First-principles data

CoSc4Cl5 (C2/m) by HSE06 => computed band gap 0.90 eV
CsCl-type TlI (Pm-3m) by HSE06 => computed band gap 2.38 eV; vs lab value: TlI (Cmcm): band gap 2.87 eV (single crystal, 2 K, polarised reflectance)